According to DFT-r2SCAN, LaMg in Fd-3m has a calculated bandgap energy of 0.0 eV. Experimentally, LaMg (Pm-3m) has a band gap of 0 eV (a metal, no gap).
At the DFT-r2SCAN level, ScCuIn in No. 189 shows a V/N of 18 Å^3/atom.
According to r2SCAN+U, Ni₂GaOF₅ in No. 29 has a formation enthalpy of -2.4 eV/atom.
At the DFT-r2SCAN level, NaLiHgO₂ in No. 129 shows a V/N of 15 Å^3/atom.
According to DFT-r2SCAN, Li₂MgTiO₄ in No. 91 has a net magnetic moment μ of 0.0 μB/atom.
According to DFT-r2SCAN, TaIrBe in No. 189 has a V/N of 13 Å^3/atom.
According to DFT-r2SCAN, LuMnRu₂ in No. 225 has a formation enthalpy of -0.2 eV/atom.
According to r2SCAN+rVV10, Rb3(CO3)F in R-3c has a V/N of 18 Å^3/atom. Experiment gives it a volume of 18.92 Å³/atom (diffraction).